Simulation summary

Hf5WCo4 in P4/mmm by MS-PBEl -> magnetic moment 0.36 Bohr magnetons per atom
Ca2O6TiW in C2/m, monoclinic by r2SCAN+rVV10 -> DOS near EF (about ±0.2 eV) 0.338 states/eV per atom
CuMg2Ru in P4/mmm, tetragonal, (110) in-plane biaxial strain of +3% by DFT (r2SCAN) -> DOS near EF (about ±0.2 eV) 0.453 states/eV per atom, avg. Fermi velocity vF 4.534 10⁵ m/s, strain energy per atom 14.99 meV per atom, half-trace of the in-plane stress tensor (compression negative) 5.264 GPa
SiN2 in Pa-3, -1.2% uniaxial strain along [001] by hybrid DFT (HSE06) -> calculated Eg^dir 7.422 eV, strain energy per atom 2.623 meV per atom, σ (uniaxial, tension positive) -9.691 GPa
AlB2-type B2Cr, (0001) in-plane biaxial strain of +3% by DFT (PBEsol) -> lowest optical phonon frequency at Γ (imaginary shown as negative) 405.9 1/cm
W5Se2 in I4/mmm by optPBE-vdW -> ΔHf 0.07 eV per atom
AlP3Ta8 in P422, tetragonal by GAM -> ΔHf -0.69 eV per atom
Cs6OS2 in P-3m1, trigonal, pressure: 0.5 GPa by PET-OMAD-S (machine-learned potential) -> average volume per atom 33.7 Å3/atom
Cu2MgPd5 in I4/mmm, tetragonal by DFT (r2SCAN) -> elastic constant C33 178.8 GPa, elastic constant C44 82.04 GPa, Hill-averaged Poisson ratio 0.363, polycrystalline P-wave velocity 4.686 km/s, shear sound speed (polycrystalline) 2.172 km/s, θD from elastic constants 300.6 K
MnO4PRb in P21, monoclinic by PBE+U -> largest single-site spin moment (m_max) 4.610 μB; vs experiment: ordered moment 4.21 μB (for Mn, 2 K, neutron powder diffraction)
Ge4In3O14Y in R-3m, rhombohedral by DFT (PBEsol) -> calculated E_gap 1.70 eV
Al2CuPS2 in I-4m2, tetragonal by hybrid DFT (HSE06) -> average volume per atom 19.2 Å3/atom